Calculated properties

| Crystal | Symmetry | Case | Functional | Remark | Result | measured |
|---|---|---|---|---|---|---|
| IrAgNiAl9 | P4mm, No. 99 | - | PBEsol | doubtful | mean density of states in a window of roughly ±0.4 eV centred on EF 0.375 states/eV per atom | - |
| LaYBr3Cl3 | P-6 | +0.75% biaxial strain in the (0001) plane | PET-MAD-S 1.6 (machine-learned potential) | - | volume per atom 27.6 Å³/atom | - |
| rock-salt KBr | Fm-3m | - | PBE+D3 | - | hole conductivity effective mass (directional harmonic mean) 1.401 m₀ | - |
| GeSi2N4 | P2_1/m, No. 11 | - | HSE06@PBE | - | calculated minimum vertical band gap 5.597 eV | - |
| Cd4S2SeTe | P3m1 | - | PET-OMat-S (machine-learned potential) | - | ΔEf -0.57 eV per atom | - |
| 1T-platinum diselenide | - | at 2 GPa | rev-vdW-DF2 | - | volume per atom 20.1 Å³/atom | PtSe2 (P-3m1) at ambient pressure: volume = 20.18 Å³/atom (diffraction) |
| CdZnSnO4 | Pmma, No. 51 | +1.6% biaxial strain in the (001) plane | PBE | - | longest Sn–neighbour distance in the first coordination sphere 2.194 Å; out-of-plane strain ε⊥ for the (001) orientation -1.794 % | - |
| CsCuMoS4 | F-43m, No. 216 | - | PBEsol | doubtful | hole conductivity effective mass (directional harmonic mean) 6.106 m₀ | - |
| strontium titanate | Amm2, No. 38 | +1.6% uniaxial strain along [100], other dimensions held | GW (G0W0@PBE) | - | calculated VBM–CBM gap 3.37 eV | unstrained SrTiO3 (Pm-3m): band gap = 3.2 eV (298 K) |
| Mn2SeTe | P-6m2, No. 187 | +1.2% biaxial strain in the (0001) plane | PBEsol | - | calculated VBM–CBM gap 0.00 eV | Mn2SeTe (alloy, P63mc): band gap = 2.7 eV (film, UV-visible optical transmission) |
| MoSe2 | - | sheet | HSE06 | - | calculated VBM–CBM gap 1.90 eV | - |
| In4GaAsSb4 | R-3m, No. 166 | at 2 GPa | AM05 | - | calculated VBM–CBM gap 0.00 eV | - |
| Zr2TiSSe5 | Cm, No. 8 | at 4 GPa | LDA | - | volume per atom 20.4 Å³/atom | - |
| CaHfMoO6 | F-43m, No. 216 | - | PBE | - | minimum optical phonon frequency ω_min at the Γ point (imaginary modes negative) -176.1 cm⁻¹; mean high-frequency relative permittivity 6.091 | - |
| WMo7N8 | P-6m2, No. 187 | - | PBEsol | - | GH 237.3 GPa; E_Hill 590.2 GPa; c11 660.2 GPa; c12 222.9 GPa; c13 222.3 GPa; c33 810.6 GPa | - |
| Pb2Sn2SeTe3 | Pmmm | - | r2SCAN | - | unit-cell parameter a 4.495 Å; b 6.391 Å; c-axis lattice parameter 8.998 Å; mass per unit volume 7.154 g/cm3; mean nearest-neighbour distance 3.150 Å | - |
| Ti4CN3 | C2/m, No. 12 | +1.6% uniaxial strain along [100] | PBE | - | mean density of states in a window of roughly ±0.2 eV centred on EF 0.359 states/eV per atom | - |
| Cu2BiSb | P-6m2 | -1% biaxial strain in the (0001) plane | PBE | doubtful | out-of-plane strain ε⊥ for the (0001) orientation 1.096 % | - |
| TiRuCo2Si8 | P2/m, No. 10 | at 4 GPa | vdW-DF-cx | - | calculated VBM–CBM gap 0.00 eV | - |
| GaAl3N4 | P-43m, No. 215 | +1.6% biaxial strain in the (001) plane | PBEsol | - | volume per atom 10.8 Å³/atom | - |
| LuFe2Si3 | I4/mmm, No. 139 | - | PBE | - | unit-cell parameter a 3.874 Å; c-axis lattice parameter 23.87 Å | - |
| Ti3V3C4 | P3m1, No. 156 | - | PBE | - | mean density of states in a window of roughly ±0.2 eV centred on EF 0.483 states/eV per atom; spin polarization near EF 14.96 %; largest local spin magnetic moment μ_spin 0.654 Bohr magnetons | - |
| ZrGe2N4 | R3m, No. 160 | - | WC | - | ΔEf -0.63 eV per atom | - |
| InGaSe2 | - | 2D sheet, +3.2% uniaxial strain along a shortest lattice vector | PET-OMAD-S (machine-learned potential) | - | elastic strain energy 4.919 meV atom⁻¹; 2D uniaxial stress σ (positive in tension) 1.519 N/m | - |